| crystal | space group | case | experiment | functional | result |
|---|---|---|---|---|---|
| BaLu4O8Pb | Amm2, #38 | - | - | r²SCAN+rVV10 | average volume per atom 15 Å3/atom |
| cadmium diarsenide (CdAs2) | I4122, #98 | -1.5% uniaxial strain along [110] | - | HSE06 | lowest zone-center optical phonon frequency (negative if imaginary) 52.90 cm^-1 |
| ordered GeS0.5Se0.5Te | P3m1, #156 | - | - | HSE06 | DOS near EF (about ±0.2 eV) 0.585 states/eV per atom |
| MgPdO3 | R-3 | - | - | PBEsol | lowest zone-center optical phonon frequency (negative if imaginary) 230.6 cm^-1; mean clamped-ion dielectric constant 7.215; κl,avg (300 K) 19.73 W/m·K; 300 K lattice thermal conductivity (LTC) transverse to the c axis 22.18 W/m·K; lattice thermal conductivity κL along c at room temperature 14.85 W/m·K; directionally averaged lattice thermal conductivity at room temperature without isotope scattering 20.24 W/m·K |
| B2 RhY | - | - | volume = 19.77 Å³/atom (diffraction) | PET-OMAD-S (machine-learned potential) | average volume per atom 19 Å3/atom |
| AlBP2 | P-4m2, #115 | -1% uniaxial strain along [110] | - | PBEsol on HSE06 bands with spin–orbit coupling | mean mobility of electrons over crystal directions at room temperature 570.0 cm² V⁻¹ s⁻¹; electron mobility μe at room temperature averaged over directions normal to the stress axis 678.3 cm² V⁻¹ s⁻¹; Tr(μh)/3 at room temperature 583.2 cm² V⁻¹ s⁻¹; μh along the stress axis at room temperature 585.9 cm² V⁻¹ s⁻¹ |
| Mg4ZnS2Te2Se | Cm | - | - | r²SCAN | ΔHf -1.2 eV/atom |
| KORb | R-3m, #166 | - | - | HSE06 | computed smallest direct gap 3.086 eV |